MACE-MPA-0 (machine-learned potential) predicts that Pb2SnSeTe2 (Cm) (-2.25% biaxial strain in the (100) plane) has a volume per atom of 32 Å^3/atom.
MACE-MPA-0 (machine-learned potential) predicts that FeCoSi4 (R-3m, rhombohedral) (+1.2% (0001) biaxial strain) has a volume per atom of 13 Å^3/atom.
revPBE gives half-Heusler ScPdSb (F-43m) a directional harmonic mean hole mass ⟨1/m_h*⟩⁻¹ of 0.311 mₑ.
MACE-MPA-0 (machine-learned potential) gives TiTaGe4 (F222) (+0.5% biaxial strain in the (100) plane) a volume per atom of 16 Å^3/atom.
MACE-MPA-0 (machine-learned potential) gives ScGaGeSiO7 (P1, triclinic) (-3% (001) biaxial strain) a strain energy of 15.45 meV/atom and an average in-plane normal stress (+ tensile, − compressive) of -7.178 GPa.
rev-vdW-DF2 gives MoSeTe (P-6m2, hexagonal) a single-crystal elastic constant C33 of 49.51 GPa and a single-crystal elastic constant C44 of 18.79 GPa.
As measured, PtGa2 (Fm-3m) has a band gap of 0 eV (CaF2 type, a metal, no gap). vdW-DF-cx predicts that fluorite-type PtGa2 (Fm-3m) has a calculated VBM–CBM gap of 0.0 eV.
PET-MAD-S 1.6 (machine-learned potential) gives TiWC (P3m1) (at 2.5 GPa) a lowest ω_opt(Γ) (< 0 if imaginary) of 174.4 cm^-1.
r²SCAN gives SnGe (Fmmm) a density of states N(E) averaged over approximately E_F ± 0.2 eV of 0.343 states/eV per atom and an avg. Fermi velocity v_F of 9.613 10⁵ m/s.
r²SCAN predicts that a 2D slab of NiO8Cl2 (both in-plane lattice constants changed by +1%) has an E_vac − E_VBM of 8.7 eV.
PET-MAD-S 1.6 (machine-learned potential) predicts that Y3Sc4GaN8 (Pmmm, orthorhombic) (uniaxial [100] strain of -1%) has a volume per atom of 12 Å^3/atom.
r²SCAN gives WTaIrPt (Pmm2, orthorhombic) a ρ_calc of 20.05 g cm⁻³, a mean nearest-neighbour distance of 2.762 angstrom, a lattice parameter a of 2.791 angstrom, a unit-cell edge length b of 4.547 angstrom, a lattice parameter c of 4.908 angstrom and an avg. NN distance at the Ta site (12 neighbors) of 2.805 angstrom.
PBE predicts that a 2D slab of SnIn2Te4 has a lowest ω_opt(Γ) (< 0 if imaginary) of -26.39 cm^-1.
Measurements on LaNi5 (P6/mmm) at ambient pressure find a volume of 14.42 Å³/atom (diffraction). PBEsol gives CaCu5-type LaNi5 (pressurized to 4 GPa) a volume per atom of 13 Å^3/atom.
r²SCAN gives In4NPAs2 (P-42m) (remark: doubtful) a density of states N(E) averaged over approximately E_F ± 0.2 eV of 0.038 states/eV per atom.
optB88-vdW predicts that Nb3SnS6Se2 (Pm, monoclinic) has a calculated VBM–CBM gap of 0.0 eV.
As measured, CsBe2BO3F2 (R32) has an optical gap of 8.23 eV (UV absorption edge). PBEsol predicts that CsBe2BO3F2 (R32, rhombohedral) has a calculated VBM–CBM gap of 6.1 eV.
In experiments on unstrained GaAs (P63mc), a = 3.989, c = 6.564 Å (powder). In experiments on unstrained GaAs (zincblende, F-43m), the density is 5.3 g/cm³ (300 K). LDA gives 2H-GaAs (uniaxial [11-20] strain of -0.75%) a lattice parameter a of 3.969 angstrom, a lattice parameter c of 6.551 angstrom, a ρ_calc of 5.403 g cm⁻³, a mean nearest-neighbour distance of 2.430 angstrom, a smallest first-neighbour distance of arsenic of 2.430 angstrom and a maximum distance from As to its first-shell neighbors of 2.446 angstrom.
PBE+D4 gives CaF2 (Pnma) an energy relative to the fluorite phase of 44.94 meV/atom.
PBEsol+D3(BJ) gives α-NaAlH4 a calculated E_g (direct) of 4.402 eV.
MACE-MPA-0 (machine-learned potential) gives YScIn2O6 (P-3m1, trigonal) an enthalpy of formation of -2.6 eV/atom.
In the lab, CdS (F-43m) shows a highest zone-centre phonon of 246 cm⁻¹ (film, 4.1 nm, 100 K, in situ resonant Raman). PBE predicts that cubic CdS (F-43m, cubic) (remark: without LO-TO splitting) has a highest-frequency Γ mode without LO–TO splitting of 216 cm^-1.
r²SCAN gives Ru (-1.2% (11-20) biaxial strain) (remark: without LO-TO splitting) a highest-frequency Γ mode without LO–TO splitting of 284 cm^-1.
PBE gives TiVGe2 (R-3m, rhombohedral) a volume per atom of 17 Å^3/atom.
r2SCAN+D4 predicts that Li6S2HI (C2, monoclinic) (-1.5% (001) biaxial strain) has a calculated VBM–CBM gap of 3.6 eV.
Experimentally, TaC (Fm-3m) has a volume of 11.04 Å³/atom (diffraction). PET-OMat-S (machine-learned potential) gives TaC (P63mc, hexagonal) a volume per atom of 14 Å^3/atom.
r2SCAN+rVV10 gives WMo3Te8 (Imm2) (at 6 GPa) (remark: doubtful) an electron effective mass of 0.41 mₑ.
PBEsol predicts that cotunnite-type BaH2 (uniaxial [100] strain of -1.2%) has a maximum distance from Ba to its first-shell neighbors of 2.933 angstrom and an average lateral strain of 0.269 %.
PBEsol gives ordered Ge0.5Si2.5N4 (Pm, monoclinic) a volume per atom of 11 Å^3/atom.
PBE predicts that VCoSi (Pnma, orthorhombic) (+0.5% (001) biaxial strain) has a density of states N(E) averaged over approximately E_F ± 0.4 eV of 0.796 states/eV per atom, a strain energy of 0.645 meV/atom and an average in-plane normal stress (+ tensile, − compressive) of 1.788 GPa.
PBEsol gives ordered CdSe0.5Te0.5 (P3m1, trigonal) (+1.5% (0001) biaxial strain) a lowest ω_opt(Γ) (< 0 if imaginary) of 29.83 cm^-1.
PBEsol gives MgCdSSe (Pmm2) (-2% biaxial strain in the (001) plane) a lowest ω_opt(Γ) (< 0 if imaginary) of 58.27 cm^-1 and an average high-frequency dielectric constant of 5.520.